Simulation summary

| Compound | Symmetry | System | Theory | Calculated smallest direct gap [eV] | experiment |
|---|---|---|---|---|---|
| ZrSe2 | R-3m | - | DFT (LDA) | 0.994 | ZrSe2 (P-3m1): smallest direct gap 1.61 eV |
| orthorhombic La4HF3Cl8 | Imm2 | at 1.5 GPa | rVV10 | 3.748 | - |